DFT results

| Crystal | Space group | System | measured | Theory | Remark | Result |
|---|---|---|---|---|---|---|
| CoNi2Ru2 | C2/m | - | - | r²SCAN | - | DOS within ~0.4 eV of E_F 1.142 states/eV per atom; spin polarization near E_F -35.88 %; largest on-site spin moment 2.051 μB |
| C3TaV2 | P-6m2 | - | - | GGA-PBEsol | - | formation energy per atom -0.15 eV per atom |
| Cd4Hg2Se2Te3S | C2 | - | - | HSE06 | - | crystallographic density D_x 6.252 g/cc; average nearest-neighbor distance 2.670 Å; a 6.329 Å; unit cell dimension b 18.88 Å; c 6.330 Å; conventional unit cell angle β 90.16 ° |
| AsCuS | P-3m1 | - | AsCuS (Pnma): formation enthalpy = -64.3 kJ/mol (at 298 K, by electromotive force measurements) | HSE06 | - | formation energy per atom -0.16 eV per atom |
| ordered SnPbSTe0.5Se0.5 | Pm | +2.4% uniaxial strain along [100] | - | DD-RSH-CAM | - | computed band gap 0.91 eV |
| KRb3Cl4F4 | Amm2 | +5.4% shear strain between [001] and [100] | - | MACE-MPA-0 (machine-learned potential) | - | strain energy per atom 0.336 meV atom⁻¹; σ_shear 0.088 GPa |
| F6PTl | R-3 | - | - | DD-RSH-CAM | - | computed band gap 9.63 eV |
| C3GeHf2 | P3m1 | - | - | MACE-MPA-0 (machine-learned potential) | - | volume per atom 14.7 Å3/atom |
| MgO6Zn5 | P31m | - | - | DD-RSH-CAM | - | computed E_g^dir 4.592 eV |
| ordered In0.5Al0.5MoO4 | P-3m1 | +0.5% biaxial strain in the (0001) plane | - | r²SCAN | - | computed band gap 3.37 eV |
| AgCaCuLa | F-43m | - | - | PET-OMAD-S (machine-learned potential) | - | volume per atom 24.1 Å3/atom |
| BaNbP2O8 | C2/m | - | - | HISS | doubtful: a missing or small moment may come from starting with too little spin, or none | DOS within ~0.4 eV of E_F 0.178 states/eV per atom |
| FeGaPb | F-43m | - | - | rSCAN | not the ground state | formation energy per atom 0.33 eV per atom |
| CaMn2P2 | P-3m1 | +0.75% uniaxial strain along [0001] | - | SevenNet-l3i5 (machine-learned potential) | without LO-TO splitting | maximum zone-center phonon frequency (no LO-TO splitting) 355 cm^-1 |
| rock-salt MgSe | Fm-3m | - | - | PBEsol on HSE06 bands with spin–orbit coupling | - | isotropically averaged electron mobility μ_e at 300 K 140.1 cm² V⁻¹ s⁻¹; electron mobility parallel to the applied stress at 300 K 140.1 cm² V⁻¹ s⁻¹; μ_n (⊥ stress, avg., 300 K) 140.1 cm² V⁻¹ s⁻¹; μ_p at 300 K (isotropic average) 22.73 cm² V⁻¹ s⁻¹; hole mobility along the stress direction at 300 K 22.73 cm² V⁻¹ s⁻¹; average hole mobility perpendicular to the stress at 300 K 22.73 cm² V⁻¹ s⁻¹ |
| C15 HfV2 | Fd-3m | - | - | GGA-PBEsol | - | DOS within ~0.2 eV of E_F 2.118 states/eV per atom |
| Al4Ni | R-3m | - | - | PBEsol+SOC | - | DOS within ~0.2 eV of E_F 0.373 states/eV per atom |
| tau-MnAl | P4/mmm | -0.5% uniaxial strain along [100] | unstrained MnAl (τ, P4/mmm): ordered moment = 1.94 μB (for Mn) | BEEF-vdW | - | DOS within ~0.2 eV of E_F 0.545 states/eV per atom; mean Fermi speed 4.655 10⁵ m/s; spin polarization near E_F -40.07 %; largest on-site spin moment 2.388 μB; strain energy per atom 0.166 meV atom⁻¹; longitudinal stress in uniaxial tension (+) or compression (−) -1.054 GPa |
| Al3B3P2Sb4 | P3m1 | - | - | MACE-MPA-0 (machine-learned potential) | doubtful: it relaxed to a cell whose proportions differ from the given one's by over 8%; without LO-TO splitting | maximum zone-center phonon frequency (no LO-TO splitting) 560 cm^-1 |
| Mg3La3AlGa2Si3 | C2 | - | - | HSEsol | - | computed band gap 0.00 eV |
| AsCuFSr | P4/nmm | - | - | HSE06 | - | lowest ω_opt(Γ) (< 0 if imaginary) 63.06 cm^-1 |
| LuNiZn | P-62m | - | - | GGA-PBEsol | - | volume per atom 16.3 Å3/atom |
| ordered BeCd0.5Hg0.5Te2 | I-4 | - | - | PET-OMat-S+D3(BJ) (machine-learned potential) | - | formation energy per atom -0.26 eV per atom |
| Ga4Pd3Y | P4/mmm | - | - | r2SCAN-L | - | DOS within ~0.2 eV of E_F 0.479 states/eV per atom |
| AgGa2Zr | P4/mmm | - | - | BEEF-vdW | - | formation energy per atom -0.37 eV per atom |
| ε-NTa | P-62m | - | band gap = 0 eV (ε, hexagonal, a metal, no gap) | rev-vdW-DF2 | - | computed band gap 0.00 eV |
| MoSi | P213 | - | - | r²SCAN | - | lowest ω_opt(Γ) (< 0 if imaginary) 120.9 cm^-1 |
| CdHg5Te6 | P3m1 | - | - | LDA | - | computed band gap 0.00 eV |
| AgMgY2 | Fm-3m | - | - | GGA-PBEsol | - | DOS within ~0.2 eV of E_F 1.198 states/eV per atom; mean Fermi speed 2.474 10⁵ m/s; arithmetic mean of the Voigt and Reuss shear moduli 24.07 GPa; Young's modulus (Voigt–Reuss–Hill average) 63.32 GPa; c11 76.12 GPa; c12 47.61 GPa |
| tetragonal BaO4W | - | at 3 GPa | - | r²SCAN | - | volume change -4.229 % |
| O6SrW2 | C2/m | -1.5% biaxial strain in the (001) plane, other dimensions held | - | r²SCAN | - | lowest ω_opt(Γ) (< 0 if imaginary) 108.0 cm^-1 |
| NaCl-type OSr | - | +3.6% shear strain between [001] and [110] | - | WC | - | lowest ω_opt(Γ) (< 0 if imaginary) 219.8 cm^-1 |